Q: What does rev-vdW-DF2 give for a slab cut parallel to the (110) plane of Au5Ag (approximately 8 Å thick, {210} in cubic notation)?
A: The density of states N(E) averaged over approximately E_F ± 0.2 eV is 0.306 states/eV per atom.

Task: estimate the WC result for the (100) TiAl3-type NbGa3 surface (5.7 Å slab).
Answer: density of states N(E) averaged over approximately E_F ± 0.2 eV 0.741 states/eV per atom

Task: estimate the PBE+D3(BJ) result for a freestanding sheet of Bi4Sb2Te9 (C2/m, no. 12) (2L).
Answer: valence band maximum below the vacuum level 4.87 eV

Q: What does DFT (r2SCAN) give for a slab cut parallel to the (100) plane of RuCoSi2 (~9 Å thick)?
A: The work function Φ is 4.41 eV.

Task: estimate the PET-OMat-S (machine-learned potential) result for a neutral Ti vacancy (site 3 of 4) in Ti3CN2 (C2/m) (36-atom cell, from the pure elements).
Answer: defect formation energy 4.88 eV

Task: estimate the LAK result for Al2PSb (P3m1, no. 156).
Answer: calculated lowest direct band-gap energy E_dir 0.986 eV

Task: estimate the optB88-vdW result for the (110) surface of Be2MnCo (Fm-3m) (7.4 Å film).
Answer: magnetic moment 0.81 μB per atom

Q: What does DFT (PBE) give for CsRbW4O12 (F-43m, no. 216) (remark: doubtful: it includes the strain energy of another functional's geometry)?
A: The mixing enthalpy with respect to Fd-3m CsW2O6 and Fd-3m RbW2O6 is 0.049 meV atom⁻¹.

Task: estimate the hybrid DFT (HSE06) result for a substitutional Ga impurity at the W site in a sheet of WMoS4 (dopant: Ga, 16.7%) (remark: doubtful).
Answer: calculated widest band gap in the vicinity of the Fermi level 0.854 eV and total magnetization of the cell 1 Bohr magnetons

Task: estimate the DFT (PBEsol) result for a neutral Zr monovacancy (site 1 of 2) in Ba4Zr3SnO12 (P4/mmm, no. 123) (simulation box of 40 atoms).
Answer: total magnetization of the cell 3.907 Bohr magnetons and highest spin magnetic moment among all atomic sites 0.492 Bohr magnetons

In experiments on Co (fcc, Fm-3m), the work function is 5 eV.
Task: estimate the DFT (PBEsol) result for the (001) β-cobalt metal surface (10.4 Å slab).
Answer: work function Φ 4.78 eV

Q: What does DFT (PBEsol) give for a neutral W monovacancy in WMoC (P3m1, no. 156) (27-atom supercell, referenced to the pure elements)?
A: The defect formation energy is 2.32 eV.

Task: estimate the DFT (PBE) result for Pb2SeS (P4/mmm, no. 123).
Answer: compression modulus 49 GPa

Experiment gives Al2O3 (phase not stated) an electron affinity of 1.92 eV.
Task: estimate the DFT (PBE) result for the (110) θ-aluminum(III) oxide surface (8.6 Å slab).
Answer: conduction band minimum below the vacuum level 3.28 eV

Task: estimate the DFT (LDA) result for NbMo2WS3Se5 (Pm, no. 6).
Answer: volume 19.1 Å³/atom

Q: What does DFT (PBE) give for ScTaO4 (scandium orthotantalate) (P2_1, no. 4) (remark: doubtful: it includes the strain energy of another functional's geometry)?
A: The heat of formation is -3.21 eV atom⁻¹.

Task: estimate the DFT (PBE) result for MgPdPt2N3F3 (Pm).
Answer: average Pt nearest-neighbor distance 1.949 Å and average Pd nearest-neighbor distance 1.862 Å

Q: What does HSE06@PBE give for the (100) GaAl2As3 surface (Imm2, no. 44) (8.1 Å slab)?
A: The valence band maximum below the vacuum level is 5.63 eV.

Q: What does WC give for the neutral H interstitial in ScN (scandium(III) nitride) (I4/mmm, no. 139) (+1.6% biaxial (001) strain, 32-atom supercell, N-rich conditions) (remark: doubtful: it includes the strain energy of another functional's geometry)?
A: The defect formation energy is 0.68 eV.

When Bi2Se3 (Pnma) is measured, a = 11.83, b = 4.09, c = 11.62 Å (diffraction, on the paper's own axes). When Bi2Se3 (paraguanajuatite, R-3m) is measured, the density is 7.704 g/cm³ (X-ray density from synthetic cell, X-ray cell).
Q: What does DFT (PBE) give for guanajuatite (dibismuth triselenide)?
A: The unit-cell edge length a is 12.56 Å, the b-axis lattice constant is 4.157 Å, the unit cell dimension c is 11.60 Å, the D_calc is 7.181 g cm⁻³, the average nearest-neighbor distance ⟨d_NN⟩ is 2.795 Å and the shortest interatomic distance is 2.739 Å.

Q: What does DFT (LDA) give for Zr3Si3N8 (R3, no. 146)?
A: The calculated widest band gap in the vicinity of the Fermi level is 2.383 eV and the calculated energy gap between occupied and unoccupied states is 2.383 eV.

Q: What does PET-OMAD-S (machine-learned potential) give for LaPd2Ge2 (I4/mmm, no. 139)?
A: The volume is 18.9 Å³/atom.

Experimentally, WS2 (R3m) has a band gap of 2.38 eV (nanostructure, 1 layer, 295 K, scanning tunnelling spectroscopy).
Task: estimate the DFT (PBE) result for a sheet of 3R-WS2 (R3m) (2 layers).
Answer: calculated bandgap 1.40 eV

Experiment gives Ge (Fd-3m) a volume of 22.63 Å³/atom (298 K, diffraction).
Task: estimate the PET-MAD-S 1.6 (machine-learned potential) result for Ge (Ia-3).
Answer: volume 21.2 Å³/atom

When Ag (P63/mmc) is measured, the volume is 17.81 Å³/atom (diffraction).
Q: What does PET-MAD-S 1.6 (machine-learned potential) give for hcp metallic silver?
A: The volume is 17.5 Å³/atom.

Task: estimate the DFT (PBE) result for a substitutional Zn impurity at the Al site in MoSi2-type OsAl2 (-1.6% biaxial strain in the (001) plane, 1/32 doping).
Answer: unit-cell edge length a 3.133 Å, unit cell dimension c 8.442 Å, mean dopant-site bond length (CN = 14) 2.800 Å and volumetric strain based on volume per atom 0.018 %

Q: What does DFT (r2SCAN) give for the (010) In2GaAsSb2 surface (Imm2, no. 44) (20.2 Å slab)?
A: The valence band maximum below the vacuum level is 4.64 eV.

Task: estimate the PET-OMat-S (machine-learned potential) result for the (100) surface of Rb2SnO2 (P212121) (5.9 Å film).
Answer: surface energy γ 0.06 J m-2

Task: estimate the DFT (PBEsol) result for a freestanding sheet of Nb2S3Te (Pmn2_1, no. 31) (number of layers: 1).
Answer: density of states N(E) averaged over approximately E_F ± 0.2 eV 0.783 states/eV per atom

Q: What does DFT (PBE) give for the (110) surface of CrFeNiCu (P4mm) (6.9 Å film) (remark: doubtful)?
A: The magnetic moment is 0.78 μB per atom.

Task: estimate the DFT (PBE) result for neutral Al on the Zr site (14-fold site) in Ni2In-type Zr2Al (simulation box of 36 atoms).
Answer: density of states N(E) averaged over approximately E_F ± 0.4 eV 0.810 states/eV per atom

Task: estimate the MACE-MPA-0 (machine-learned potential) result for TiSn3O8 (C222, no. 21).
Answer: volume 13.5 Å³/atom